Calculated properties

Crystal; Symmetry; Case; Theory; Volume [Å³ per atom]; experiment
tetragonal Li2Pb5; P4/mbm; -; AM05; 26.7; -
In3Al3P3Sb2As; Aem2; -; PBE; 26.6; -
tetragonal sodium tetrahydroaluminate; I-4m2; -; MACE-MPA-0 (machine-learned potential); 11.8; NaAlH4 (I41/a): volume 11.92 Å³/atom (diffraction)
γ′-Pt3Al; -; -1.5% strain applied along the [110] axis; PBEsol; 14.4; -
tetragonal HgZn2Sn3P6; P-4m2; -; PET-MAD-S 1.6 (machine-learned potential); 23.6; -
MgCdS2; P3m1; -1% uniaxial strain along [1-100]; r2SCAN; 23.9; -
orthorhombic Hf2TaNbC4; Imm2; -; PBE; 11.8; -
tetragonal TaW4GeSi9; I4mm; -0.5% (001) biaxial strain; PET-OMAD-S (machine-learned potential); 13.6; -
Ba3PBi; P-6m2; -; PET-OMat-S (machine-learned potential); 50.3; -
Pt2Ag2AlAs; P4mm; -0.5% biaxial strain in the (100) plane; PET-OMat-S (machine-learned potential); 17.7; -
Al3B5N8; Imm2; at 4.5 GPa; rev-vdW-DF2; 9.3; -
Pb2Zn2TeSe3; Fmm2; -; PET-OMat-S (machine-learned potential); 32.6; -
Ga2AsBi; P3m1; +2% uniaxial strain along [1-100]; PBE; 28.8; -
tetragonal lithium metagallate; P41212; -; optB88-vdW; 11.7; LiGaO2 (Pna21): volume 10.75 Å³/atom (diffraction)
trigonal Tl2Ga2SSe3; P3m1; -; r2SCAN+D3(BJ)-ATM; 27.0; -
t-hafnium(IV) oxide; -; -; MACE-MPA-0 (machine-learned potential); 11.3; HfO2 (P21/c): volume 11.53 Å³/atom (diffraction)